{"formula": "GeSnO3", "sg": "Amm2, no. 38", "xc": "SevenNet-l3i5 (machine-learned potential)", "remark": "without LO-TO splitting", "highest Γ-point phonon frequency [cm^-1]": 631}
{"formula": "TiZrO4", "sg": "Cmmm, no. 65", "case": "+1.5% strain applied along the [001] axis", "xc": "PET-MAD-S 1.6+D3(BJ) (machine-learned potential)", "cell volume per atom [Å³/atom]": 12}
{"formula": "LiRhGa2", "sg": "Fm-3m", "xc": "r2SCAN meta-GGA", "mean density of states in a window of roughly ±0.2 eV centred on EF [states/eV per atom]": 0.347, "mean Fermi velocity ⟨vF⟩ [10⁵ m/s]": 9.012, "isotropic shear modulus μ (Hill approximation) [GPa]": 41.37, "Young's modulus (Voigt–Reuss–Hill average) [GPa]": 111.6, "C11 [GPa]": 139.2, "C12 [GPa]": 115.6}
{"formula": "AlIn2Cu3O6", "sg": "C2/m, no. 12", "case": "(001) biaxial strain, ε = +2%", "xc": "r2SCAN meta-GGA", "computed direct gap Eg,dir [eV]": 1.555}
{"formula": "Bi2InSbS6", "case": "sheet", "xc": "HSE06@PBE", "computed direct gap Eg,dir [eV]": 1.959}
{"formula": "NbP", "sg": "I41md", "xc": "revPBE", "remark": "without LO-TO splitting", "highest Γ-point phonon frequency [cm^-1]": 378, "expt.": "highest zone-centre phonon 391 cm⁻¹ (single crystal, Raman at room temperature)"}
{"formula": "Al2GaYO6", "sg": "Pm, no. 6", "xc": "DFT (PBEsol)", "mass per unit volume [g/cm³]": 4.558, "mean NN distance [angstrom]": 1.867, "lattice parameter a [angstrom]": 6.306, "lattice parameter b [angstrom]": 3.130, "lattice constant c [angstrom]": 11.72, "interaxial angle β in the conventional cell [°]": 103.6}
{"formula": "NbTa3Si4", "sg": "Pmmm, no. 47", "xc": "PET-OMat-S (machine-learned potential)", "remark": "without LO-TO splitting", "highest Γ-point phonon frequency [cm^-1]": 372}
{"formula": "Ba2InTaO6", "sg": "P4/mmm", "case": "-0.5% biaxial strain in the (110) plane", "xc": "PET-OMat-S (machine-learned potential)", "cell volume per atom [Å³/atom]": 15}
{"formula": "Al4PAs3", "sg": "P3m1, no. 156", "xc": "GFN1-xTB (tight binding)", "isotropic shear modulus μ (Hill approximation) [GPa]": 30.08, "Young's modulus (Voigt–Reuss–Hill average) [GPa]": 78.64, "C11 [GPa]": 111.7, "C12 [GPa]": 53.04, "C13 [GPa]": 36.48, "C33 [GPa]": 136.4}
{"formula": "Be2BVO6", "sg": "R3, no. 146", "xc": "HSE03", "computed electronic band gap [eV]": 4.2}
{"formula": "In2Te3", "sg": "P6_1, no. 169", "xc": "PET-MAD-S 1.6 (machine-learned potential)", "cell volume per atom [Å³/atom]": 37, "expt.": "In2Te3 (F-43m): volume 35.18 Å³/atom (diffraction)"}
{"formula": "Sc4AlN5", "sg": "I4/m, no. 87", "case": "+0.75% strain applied along the [001] axis", "xc": "PET-MAD-S 1.6 (machine-learned potential)", "cell volume per atom [Å³/atom]": 11}
{"formula": "hexagonal LaCl3", "case": "(0001) biaxial strain, ε = -1.6%", "xc": "CHGNet 0.3.0 (machine-learned potential)", "cell volume per atom [Å³/atom]": 27}
{"formula": "HfSi2O6", "sg": "C222, no. 21", "case": "at a pressure of 12 GPa", "xc": "DFT (PBE)", "lattice parameter a [angstrom]": 5.060, "lattice parameter b [angstrom]": 9.148, "lattice constant c [angstrom]": 5.874, "mass per unit volume [g/cm³]": 4.039, "mean NN distance [angstrom]": 1.629, "average nearest-neighbor distance at the 4-coordinate Hf site [angstrom]": 1.914}
{"formula": "SnGeTe2", "sg": "Pmn2_1, no. 31", "xc": "MACE-MPA-0 (machine-learned potential)", "remark": "doubtful: it includes the strain energy of another functional's geometry", "formation enthalpy [eV per atom]": -0.2}
{"formula": "SnSb2S2Te2", "case": "two-dimensional structure, -1% in-plane biaxial strain", "xc": "DFT (PBE)", "computed electronic band gap [eV]": 0.5}
{"formula": "ZrHfS4", "sg": "P2/m, no. 10", "xc": "HSE06@PBE", "computed direct gap Eg,dir [eV]": 1.820}
{"formula": "ScPO4", "sg": "P3121", "case": "at 15 GPa", "xc": "DFT (PBEsol)", "mass per unit volume [g/cm³]": 4.105, "mean NN distance [angstrom]": 1.636, "average nearest-neighbor distance at the 4-coordinate Sc site [angstrom]": 2.190, "expt.": "ScPO4 (pretulite, I41/amd) at ambient pressure: density 3.71 g/cm³ (calculated from X-ray cell)"}
{"formula": "ZnSnS2", "sg": "P4mm", "xc": "rev-vdW-DF2", "formation enthalpy [eV per atom]": -0.4}
{"formula": "Ge2Ga2Te5", "sg": "P-3m1, no. 164", "xc": "DFT-LDA", "formation enthalpy [eV per atom]": -0.1}
{"formula": "W4S5Se3", "sg": "P3m1, no. 156", "xc": "GFN1-xTB (tight binding)", "cell volume per atom [Å³/atom]": 18}
{"formula": "VW3S8", "sg": "Pmm2, no. 25", "xc": "GFN1-xTB (tight binding)", "lowest ω_opt(Γ) (< 0 if imaginary) [cm^-1]": 20.09}
{"formula": "HgCdSTe", "sg": "P3m1, no. 156", "case": "-1.2% strain applied along the [0001] axis", "xc": "DFT (PBEsol)", "cell volume per atom [Å³/atom]": 29}
{"formula": "SnCs2I6 double perovskite", "xc": "PBE+SOC", "computed electronic band gap [eV]": 0.0}
{"formula": "Ti2N2O", "sg": "Cmc2_1, no. 36", "xc": "DFT (PBEsol)", "cell volume per atom [Å³/atom]": 16}
{"formula": "SnSb7", "sg": "R3m, no. 160", "case": "-0.5% strain applied along the [11-20] axis", "xc": "SevenNet-0 (machine-learned potential)", "cell volume per atom [Å³/atom]": 32}
{"formula": "Li5ScN2Te", "sg": "P4/mmm", "xc": "PET-OMat-S (machine-learned potential)", "isotropic shear modulus μ (Hill approximation) [GPa]": 30.01, "Young's modulus (Voigt–Reuss–Hill average) [GPa]": 75.08, "C11 [GPa]": 83.31, "C12 [GPa]": 35.30, "C13 [GPa]": 17.14, "C33 [GPa]": 153.4}
{"formula": "Zn5S3Se2", "sg": "R3m, no. 160", "case": "+1% strain applied along the [1-100] axis", "xc": "DFT (PBE)", "cell volume per atom [Å³/atom]": 22}
{"formula": "CoPtSi", "sg": "P3m1, no. 156", "xc": "MACE-MPA-0 (machine-learned potential)", "isotropic shear modulus μ (Hill approximation) [GPa]": 57.82, "Young's modulus (Voigt–Reuss–Hill average) [GPa]": 157.4, "C11 [GPa]": 309.8, "C12 [GPa]": 194.3, "C13 [GPa]": 157.8, "C33 [GPa]": 179.4}
{"formula": "PbCsFBr2", "sg": "P4/mmm, no. 123", "case": "-0.75% strain applied along the [110] axis", "xc": "rev-vdW-DF2", "harmonic average of the effective mass of holes over crystal directions [m₀]": 0.222, "strain energy [meV per atom]": 0.105, "uniaxial stress σ (positive in tension) [GPa]": -0.122}
{"formula": "WTiCrN3", "sg": "P3m1, no. 156", "xc": "DFT (PBE)", "remark": "doubtful", "mean density of states in a window of roughly ±0.4 eV centred on EF [states/eV per atom]": 0.760}